Compound; Space group; Case; Functional; Remark; Result; experimental value
WMoN₂; Imm2, No. 44; neutral native N interstitial, 32-atom supercell, elemental reference states; SevenNet-l3i5 (machine-learned potential); -; formation energy E_f 1.73 eV; -
Fe; I4/mmm; neutral O interstitial, 32-atom cell, from the pure elements; optB86b-vdW; doubtful: it includes the strain energy of another functional's geometry; formation energy E_f -0.95 eV; -
palladium ditelluride; Pa3̄, No. 205; (001) face, 13.3 Å slab; PBE; -; "mean nearest-neighbor separation 2.738 Å; film thickness (nucleus to nucleus) 11.89 Å; shortest nearest-neighbor distance 2.724 Å"; -
CsScF₄; I4̄m2, No. 119; (100) face, 4.1 Å slab; PBEsol; -; γ_surf 0.08 J m-2; -
In3GaP4; P-43m; -; PBE; -; cell volume per atom 25.0 Å³ per atom; -
gold diantimonide; Pa3̄, No. 205; Cu substituting for Au, 1 in every 8 substituted; PBE; -; electronic density of states near the Fermi level (within about 0.4 eV) 0.423 states/eV per atom; -
indium phosphide; -; (110) face, 6.2 Å slab; PBE+D3; -; EA 4.55 eV; electron affinity = 4.4 eV ((110) face, derived from the photoelectric threshold)
rutile-type osmium dioxide; -; (001) face, 6.4 Å slab; PBEsol; -; "mean nearest-neighbor separation 1.882 Å; film thickness (nucleus to nucleus) 4.611 Å; shortest nearest-neighbor distance 1.839 Å"; -
InSb; -; (110) film, about 9 Å thick, with As for the outermost Sb; PBEsol; -; ionisation energy 4.74 eV; -
carbon; R3̄, No. 148; -; HSE06@PBE; -; calculated minimum direct band gap 5.984 eV; C (diamond, Fd-3m): smallest direct gap = 7.12 eV (onset of direct absorption, natural diamond, optical absorption)
PtCoO₂ delafossite; -; (112̄0) face, 8.6 Å slab; rev-vdW-DF2; -; electronic density of states near the Fermi level (within about 0.2 eV) 0.548 states/eV per atom; -
Ni₃Ga₄; C2/m, No. 12; -; WC; doubtful: it includes the strain energy of another functional's geometry; ΔHf -0.31 eV atom⁻¹; -
PrHg₂; P6/mmm, No. 191; (112̄0) face, 5.1 Å slab; r²SCAN; "not the ground state; doubtful: it includes the strain energy of another functional's geometry"; γ_surf 0.83 J m-2; -
SnSi9; Cm; neutral Sn-on-Si antisite (site 9 of 9), 30-atom cell, Si-rich; r2SCAN+rVV10; -; formation energy E_f -0.30 eV; -
InGaAl2O6; Cm; -; PBE; -; "a-axis lattice constant 12.51 Å; lattice parameter b 3.102 Å; c 5.902 Å"; -
KNaGa2Te4; I422; -; GW (G₀W₀@PBE); -; calculated VBM–CBM gap 1.10 eV; -
Co₃Ga; P6₃/mmc, No. 194; Li substituting for Ga, 1 in every 6 substituted; PBEsol; -; "electronic density of states near the Fermi level (within about 0.4 eV) 1.288 states/eV per atom; spin polarization near the Fermi level -67.34 %; total magnetic moment per cell 23.89 Bohr magnetons; largest local spin magnetic moment μ_spin 1.399 Bohr magnetons"; -
lanthanum yttrium oxide; P3̄m1, No. 164; (112̄0) face, 5.7 Å slab; PBEsol; -; ionisation energy 3.87 eV; -
RhCuAl4; I422; (100) surface, 9.0 Å film; PBEsol; -; "mean nearest-neighbor separation 2.477 Å; film thickness (nucleus to nucleus) 7.560 Å; shortest nearest-neighbor distance 2.442 Å"; -
LaBi2O4Cl; P4/mmm; neutral Cl interstitial, 32-atom cell; PBEsol+D3(BJ); doubtful; "total magnetic moment per cell 0.001 Bohr magnetons; largest local spin magnetic moment μ_spin 0.000 Bohr magnetons"; -
Zr2Ti2CN3; R3m; -; PBEsol; -; electronic density of states near the Fermi level (within about 0.4 eV) 0.336 states/eV per atom; -
tetragonal zirconia; -; P substituting for O, x_P = 12.5%; r²SCAN; -; "c 5.539 Å; average distance from the impurity site to the 2 nearest atoms 2.680 Å; ΔV_atom/V_atom 13.24 %"; -
InCr₃O₄Cl₄; Pmm2, No. 25; freestanding sheet, 1L nanosheet; rVV10; doubtful; EA 4.79 eV; -
tantalum pentoxide; Pbam, No. 55; Zr substituting for Ta, 1 in every 8 substituted; r²SCAN; -; "calculated largest energy gap near the Fermi level 3.338 eV; calculated energy separation between the highest filled and lowest empty states 0.000 eV"; undoped Ta2O5 (phase not stated): band gap = 3.85 eV (crystalline)